Simulation summary

## corundum-type Ta2Mg4O9
r2SCAN results
volume per atom: 10.7 Å3/atom
experimental value: volume = 10.82 Å³/atom (diffraction)